Task: estimate the DFT-PBEsol result for Pd.
Answer: net magnetic moment μ 0.00 Bohr magnetons per atom

Q: What does MS2 give for marokite (CaMn$_{2}$O$_{4}$) (remark: in its own antiferromagnetic order)?
A: The net magnetic moment μ is 0.00 Bohr magnetons per atom.

Task: estimate the HSE06+D3 result for corundum-type Co$_{4}$Nb$_{2}$O$_{9}$ (remark: D3 may have made this false; in its own antiferromagnetic order).
Answer: net magnetic moment μ 0.00 Bohr magnetons per atom

Experimentally, MnNiSb (F-43m) has a saturation moment per atom of 1.28 μB (C1b).
Q: What does RPBE give for half-Heusler MnNiSb [F-43m]?
A: The net magnetic moment μ is 1.33 Bohr magnetons per atom.

Q: What does DFT-r2SCAN give for Y$_{5}$Sn$_{3}$ [P6$_{3}$/mcm]?
A: The net magnetic moment μ is 0.04 Bohr magnetons per atom.

Task: estimate the DFT (LDA) result for monoclinic CuF2 [P21/c] (remark: in its own antiferromagnetic order).
Answer: net magnetic moment μ 0.00 Bohr magnetons per atom

Q: What does DFT-r2SCAN give for MnSn$_{2}$ [I4/mcm] (remark: in its own antiferromagnetic order)?
A: The net magnetic moment μ is 0.00 Bohr magnetons per atom.

Q: What does vdW-DF-cx give for O'3-NaNiO$_{2}$?
A: The net magnetic moment μ is 0.25 Bohr magnetons per atom.

Q: What does r²SCAN+rVV10 give for Ca$_{4}$GdO(BO$_{3}$)$_{3}$ [Cm] (remark: in its own antiferromagnetic order)?
A: The net magnetic moment μ is 0.00 Bohr magnetons per atom.

Q: What does HSE06+D3 give for HfAu$_{2}$ [I4/mmm]?
A: The net magnetic moment μ is 0.06 Bohr magnetons per atom.

Task: estimate the r²SCANh result for A15 V$_{3}$Si [Pm-3n].
Answer: net magnetic moment μ 0.24 Bohr magnetons per atom

Q: What does RPBE give for YbAs [Fm-3m]?
A: The net magnetic moment μ is 0.00 Bohr magnetons per atom.

Task: estimate the PBE+D3 result for EuZnGeS$_{4}$ [Fddd] (remark: in its own antiferromagnetic order).
Answer: net magnetic moment μ 0.00 Bohr magnetons per atom

Task: estimate the DFT-PBEsol result for V2GeC [P63/mmc].
Answer: net magnetic moment μ 0.00 Bohr magnetons per atom

Q: What does MS2 give for rhombohedral TiF$_{3}$ [R-3c]?
A: The net magnetic moment μ is 0.25 Bohr magnetons per atom.

Task: estimate the DFT-r2SCAN result for hexagonal Mn5Si3 [P63/mcm].
Answer: net magnetic moment μ 1.75 Bohr magnetons per atom

In experiments on FePd3 (Pm-3m), the saturation moment per atom is 1.06 μB (Cu3Au type, 300 K).
Q: What does revTPSS give for L12 FePd$_{3}$?
A: The net magnetic moment μ is 1.09 Bohr magnetons per atom.

Task: estimate the PBE+U result for Cr$_{2}$(SO$_{4}$)$_{3}$ [R-3] (remark: in its own antiferromagnetic order).
Answer: net magnetic moment μ 0.00 Bohr magnetons per atom

Measurements on Tm (P63/mmc) find a saturation moment per atom of 7.14 μB.
Task: estimate the DFT-HSE06 result for hexagonal close-packed Tm (remark: 4f moments left out).
Answer: net magnetic moment μ 0.66 Bohr magnetons per atom

Task: estimate the vdW-DF3-opt2 result for L12 TaRh$_{3}$ [Pm-3m].
Answer: net magnetic moment μ 0.00 Bohr magnetons per atom

Task: estimate the revPBE+D3 result for Sr2CuO2Br2 [I4/mmm].
Answer: net magnetic moment μ 0.00 Bohr magnetons per atom

In experiments on EuIrGe3 (I4mm), the saturation moment per atom is 1.4 μB (single crystal, in a saturating field, high-field magnetization).
Q: What does DFT-PBE give for EuIrGe3 [I4mm] (remark: in its own antiferromagnetic order)?
A: The net magnetic moment μ is 0.00 Bohr magnetons per atom.

When Mn2Sb (P4/nmm) is measured, the saturation moment per atom is 0.627 μB (0 K, absolute saturation).
Q: What does r²SCAN+rVV10 give for Cu2Sb-type Mn$_{2}$Sb?
A: The net magnetic moment μ is 0.31 Bohr magnetons per atom.

Task: estimate the BEEF-vdW result for TiBe$_{12}$ [I4/mmm].
Answer: net magnetic moment μ 0.00 Bohr magnetons per atom

In experiments on SmFeO3 (Pnma), the saturation moment per atom is 0.0082 μB (orthoferrite, in a saturating field, weak ferromagnetic moment of canted antiferromagnet).
Q: What does RPBE give for orthorhombic perovskite SmFeO$_{3}$ (remark: in its own antiferromagnetic order; 4f moments left out)?
A: The net magnetic moment μ is 0.00 Bohr magnetons per atom.

Q: What does revPBE give for HfMo$_{2}$ [Fd-3m]?
A: The net magnetic moment μ is 0.00 Bohr magnetons per atom.

Task: estimate the DFT-PBE result for columbite CoNb$_{2}$O$_{6}$.
Answer: net magnetic moment μ 0.33 Bohr magnetons per atom

Measurements on VPt3 (I4/mmm) find a saturation moment per atom of 0.025 μB (4.2 K, high-field magnetization to 150 kOe).
Task: estimate the r²SCAN+rVV10 result for TiAl3-type VPt$_{3}$ (remark: in its own antiferromagnetic order).
Answer: net magnetic moment μ 0.00 Bohr magnetons per atom

Q: What does DFT-PBE give for ScCo2 [Fd-3m]?
A: The net magnetic moment μ is 0.59 Bohr magnetons per atom.

Task: estimate the DFT (LDA) result for WCl4 [C2/m].
Answer: net magnetic moment μ 0.00 Bohr magnetons per atom

Task: estimate the HSE06+D3 result for Ba$_{2}$GdNbO$_{6}$ [I4/m].
Answer: net magnetic moment μ 0.70 Bohr magnetons per atom

Task: estimate the DFT-PBE result for NaVSi2O6 [C2/c] (remark: in its own antiferromagnetic order).
Answer: net magnetic moment μ 0.00 Bohr magnetons per atom